crystal  symmetry  case  observed  functional  result
LaFeCN  P4/nmm  at 15 GPa  -  r²SCAN  density of states N(E) averaged over approximately EF ± 0.2 eV 0.362 states/eV per atom
YNbO4  I41/amd  -  YNbO4 (C2/c): volume = 12.36 Å³/atom (diffraction)  r²SCAN  volume 14.6 Å³ per atom
ScTe  P63/mmc  +2% biaxial strain in the (0001) plane, other dimensions held  -  r²SCAN  density of states N(E) averaged over approximately EF ± 0.2 eV 0.639 states/eV per atom; strain energy Es 8.817 meV/atom; mean in-plane stress (negative in compression) 2.650 GPa
SrGaSiH  P3m1  -2.4% biaxial strain in the (10-10) plane  -  MS2  strain energy Es 8.792 meV/atom; mean in-plane stress (negative in compression) -3.060 GPa
MgGeN2  R-3m  -  -  PBEsol  average electron effective mass 0.39 m₀
Mg3HgTeSe3  Imm2  -  -  mBEEF  ΔHf -1.02 eV/atom
ZnSb2  P-3m1  in the CdSb2 lattice  -  PBEsol  calculated bandgap 0.00 eV
CH4P2S  P21212  at 0.5 GPa  -  r2SCAN+D4  calculated bandgap 1.26 eV